{"compound": "TaNi₃GeSi₃", "space_group": "Pm, monoclinic", "system": "-0.75% biaxial strain in the (001) plane", "method": "PBEsol", "mean atomic volume [Å^3/atom]": 13}
{"compound": "TaWS₂Se₂", "space_group": "P3m1, trigonal", "system": "+1.2% biaxial strain in the (0001) plane", "method": "PBE+D3(BJ)", "density of states N(E) averaged over approximately EF ± 0.2 eV [states/eV per atom]": 0.431, "energy difference ΔE with respect to the unstrained lattice [meV per atom]": 4.148, "average in-plane stress (σxx + σyy)/2 (tensile > 0) [GPa]": 2.885}
{"compound": "barium ferroniobate", "space_group": "Amm2, orthorhombic", "system": "-1% biaxial strain in the (001) plane", "method": "CHGNet 0.3.0 (machine-learned potential)", "energy difference ΔE with respect to the unstrained lattice [meV per atom]": 1.710, "average in-plane stress (σxx + σyy)/2 (tensile > 0) [GPa]": -1.966}
{"compound": "SnWO5", "space_group": "Pm", "method": "PET-OMat-S (machine-learned potential)", "remark": "without LO-TO splitting", "highest-frequency Γ mode without LO–TO splitting [1/cm]": 841}
{"compound": "RuNi₂Co₃", "space_group": "P3m1, trigonal", "system": "on the lattice of RuRh2Co3", "method": "PBE", "density of states N(E) averaged over approximately EF ± 0.2 eV [states/eV per atom]": 1.272, "spin polarization near the Fermi level [%]": -44.23, "largest on-site spin moment [Bohr magnetons]": 1.800}
{"compound": "Ge₂SbGaS₅", "space_group": "P3m1, trigonal", "method": "LDA", "remark": "doubtful: it includes the strain energy of another functional's geometry", "E_form [eV/atom]": -0.4}
{"compound": "TiTaWN₃", "space_group": "Pm, monoclinic", "method": "LDA", "remark": "doubtful: it includes the strain energy of another functional's geometry", "E_form [eV/atom]": -1.5}
{"compound": "Cu4In3GaO8", "space_group": "P-3m1", "system": "+1.5% biaxial strain in the (0001) plane", "method": "PBEsol", "calculated Eg (direct) [eV]": 0.734}
{"compound": "monoclinic nickel diphosphide", "system": "-0.8% biaxial strain in the (100) plane", "method": "MACE-MPA-0+D3(BJ) (machine-learned potential)", "mean atomic volume [Å^3/atom]": 14, "expt.": "unstrained NiP2 (C2/c): volume = 14.50 Å³/atom (diffraction)"}
{"compound": "InGaN₂", "space_group": "P3m1, trigonal", "system": "+3% shear strain between [11-20] and [1-100]", "method": "GFN1-xTB (tight binding)", "energy difference ΔE with respect to the unstrained lattice [meV per atom]": 1.533, "tangential stress [GPa]": 1.163}
{"compound": "Ga₂MoO₆", "space_group": "P4₂/mnm, tetragonal", "method": "PBE", "mean atomic volume [Å^3/atom]": 11}
{"compound": "MgZnCl₄", "space_group": "C2/m, monoclinic", "method": "PBE+D3(BJ)", "polycrystalline shear modulus in the Voigt-Reuss-Hill approximation [GPa]": 12.00, "Young's modulus (Voigt–Reuss–Hill average) [GPa]": 30.64, "polycrystalline Poisson's ratio ν (Hill average)": 0.277}
{"compound": "Hf2TiS3Se3", "system": "sheet, +2% biaxial strain in its plane", "method": "PBE", "lowest optical-branch frequency at the BZ center (negative for an imaginary mode) [1/cm]": 48.55}
{"compound": "nickel", "method": "LDA (VWN)", "DOS(EF) [states/eV per atom]": 1.694, "⟨vF⟩ [10⁵ m/s]": 2.895, "spin polarization near the Fermi level [%]": -80.78, "largest on-site spin moment [Bohr magnetons]": 0.659, "expt.": "ordered moment = 0.6 μB (for Ni, reduced to saturation at 0 K)"}
{"compound": "Al2PAs", "space_group": "P3m1", "system": "+2.4% shear strain between [1-100] and [0001]", "method": "PBE", "harmonic mean of the directional hole effective masses [mₑ]": 0.335}
{"compound": "wurtzite HgTe", "space_group": "P63mc", "method": "PBE", "remark": "doubtful: so small a gap may close between the k-points", "calculated E_gap [eV]": 0.0, "expt.": "HgTe (zincblende, F-43m): band gap = 0.0 eV (298 K, zero-gap, direct)"}
{"compound": "GeBiSbS₄", "space_group": "R3m, rhombohedral", "method": "LDA", "remark": "doubtful: the gap is so narrow that the bands may be inverted", "harmonic mean of the directional hole effective masses [mₑ]": 0.256}
{"compound": "Si3C2Ge", "space_group": "Imm2", "system": "-0.8% uniaxial strain along [100]", "method": "PBEsol", "density of states N(E) averaged over approximately EF ± 0.2 eV [states/eV per atom]": 0.136, "axial stress under uniaxial loading (tensile positive) [GPa]": -0.593}
{"compound": "PbSrRu₂O₆", "space_group": "Imm2, orthorhombic", "system": "on the lattice of BaSrRu2O6", "method": "PBEsol", "⟨dNN⟩ [Å]": 2.101, "mean bond length between the Pb site and its 12 nearest neighbours [Å]": 2.805}
{"compound": "BST 50/50", "space_group": "R3m, rhombohedral", "system": "+2% biaxial strain in the (0001) plane", "method": "rigid-ion Morse (force field)", "remark": "doubtful", "mean atomic volume [Å^3/atom]": 13}
{"compound": "MoSiC₂", "space_group": "P3m1, trigonal", "system": "+3% biaxial strain in the (10-10) plane", "method": "r2SCAN+SOC", "mean atomic volume [Å^3/atom]": 12}
{"compound": "Ti3NbN4", "space_group": "I4/mmm", "system": "+1% biaxial strain in the (110) plane, other dimensions held", "method": "PBE", "⟨dNN⟩ [Å]": 2.148, "minimum first-shell distance around Ti [Å]": 2.130, "first-shell Ti bond distance (max.) [Å]": 2.169}
{"compound": "Hf₂Zr₃C₅", "space_group": "R3̄m, rhombohedral", "method": "RPBE", "remark": "doubtful: it includes the strain energy of another functional's geometry", "E_form [eV/atom]": -1.0}
{"compound": "YRe₂SiC", "space_group": "Cmcm, orthorhombic", "system": "+0.75% uniaxial strain along [100]", "method": "revPBE", "calculated E_gap [eV]": 0.0}